DFT results

Q: What does DFT-r2SCAN give for orthorhombic CaNiGa₂ (Cmcm, #63)?
A: The volume is 18.0 Å³/atom.
In the lab, CaNiGa2 (Cmcm) shows a volume of 18.29 Å³/atom (293 K, diffraction).

Task: estimate the DFT-r2SCAN result for Zr2MnFe3 (R-3m).
Answer: volume 15.1 Å³/atom

Q: What does DFT-r2SCAN give for chalcopyrite cadmium silicon arsenide?
A: The volume is 23.9 Å³/atom.

Task: estimate the r2SCAN+rVV10 result for B2 osmium monosilicide.
Answer: volume 12.6 Å³/atom
As measured, OsSi (P213) has a volume of 13.22 Å³/atom (diffraction).

Task: estimate the r2SCAN+rVV10 result for orthorhombic Cs₂Ag₂VS₄ (Ibam, #72).
Answer: volume 26.0 Å³/atom

Task: estimate the DFT-r2SCAN result for cubic CsAgCl₂ (Pa3̄, #205).
Answer: volume 38.1 Å³/atom
Experiment gives CsAgCl2 (Cmcm) a volume of 29.84 Å³/atom (diffraction).

Task: estimate the DFT-r2SCAN result for cubic YCo₃B (Pm3̄m, #221).
Answer: volume 12.4 Å³/atom

Q: What does DFT-r2SCAN give for hexagonal BaCa(CO₃)F₂ (P6₃/mmc, #194)?
A: The volume is 13.4 Å³/atom.

Q: What does r2SCAN+rVV10 give for trigonal Gd₂CI₂ (P3̄m1, #164)?
A: The volume is 27.7 Å³/atom.

Task: estimate the DFT-r2SCAN result for ReAlGe (P4/mmm).
Answer: volume 14.2 Å³/atom

Q: What does DFT-r2SCAN give for rhombohedral Re₃S₂Br₅ (R3, #146)?
A: The volume is 31.8 Å³/atom.

Task: estimate the DFT-r2SCAN result for monoclinic CsNi(CN)₂ (C2/m, #12).
Answer: volume 20.9 Å³/atom

Task: estimate the r2SCAN+U result for cubic Tl₂InCrF₆ (Fm3̄m, #225).
Answer: volume 17.6 Å³/atom

Q: What does DFT-r2SCAN give for Pb4Cu3MnO12 (R3)?
A: The volume is 12.0 Å³/atom.

Task: estimate the DFT-PBE result for CrMn3P4 (Pm).
Answer: volume 12.1 Å³/atom

Task: estimate the r2SCAN+rVV10 result for Hf3Se2S4 (C2/m).
Answer: volume 23.4 Å³/atom

Task: estimate the DFT-r2SCAN result for cubic Ca₃Ru₄Ge₄ (I4̄3m, #217).
Answer: volume 19.6 Å³/atom

Q: What does DFT-PBE give for K2Ni2CrF9 (P4mm)?
A: The volume is 13.8 Å³/atom.

Q: What does DFT-r2SCAN give for Lu3PdPt2Sn3 (P-62m)?
A: The volume is 20.8 Å³/atom.

Task: estimate the r2SCAN+U result for orthorhombic barium monoferrite (BaFe₂O₄) (Ima2, #46).
Answer: volume 15.7 Å³/atom
Experimentally, BaFe2O4 (Cmc21) has a volume of 15.40 Å³/atom (diffraction).

Task: estimate the DFT-HSE06 result for orthorhombic Li₂CdHfS₄ (Pmn2₁, #31).
Answer: volume 23.1 Å³/atom

Task: estimate the r2SCAN+U result for cubic magnesium molybdate (MgMoO₄) (F4̄3m, #216).
Answer: volume 25.9 Å³/atom
Measurements on MgMoO4 (C2/m) find a volume of 13.23 Å³/atom (293 K, diffraction).

Task: estimate the r2SCAN+U result for spinel LiFeCr₄O₈.
Answer: volume 10.2 Å³/atom

Q: What does DFT-PBE give for tetragonal CsBaAs (P4/nmm, #129)?
A: The volume is 46.7 Å³/atom.

Task: estimate the DFT-r2SCAN result for Zr4CuP5 (P-3m1).
Answer: volume 17.8 Å³/atom

Q: What does DFT-r2SCAN give for hexagonal CeCuP (P6₃/mmc, #194)?
A: The volume is 19.2 Å³/atom.

Task: estimate the DFT-PBE result for witherite (barium carbonate) (Pnma, #62).
Answer: volume 16.1 Å³/atom
When it is measured, the volume is 15.19 Å³/atom (diffraction).

Task: estimate the DFT-r2SCAN result for rhombohedral Ba₇CaYFe (R3̄m, #166).
Answer: volume 54.1 Å³/atom

Q: What does DFT-PBE give for orthorhombic CsCu₂VS₄ (Ama2, #40)?
A: The volume is 25.2 Å³/atom.

Q: What does DFT-HSE06 give for ZnAlPSe (Pmc21)?
A: The volume is 22.1 Å³/atom.

Q: What does DFT-r2SCAN give for hexagonal Y₅CAs₃ (P6₃/mcm, #193)?
A: The volume is 21.8 Å³/atom.

Task: estimate the r2SCAN+U result for monoclinic SrLa₃Fe₄O₁₂ (P2₁/m, #11).
Answer: volume 12.0 Å³/atom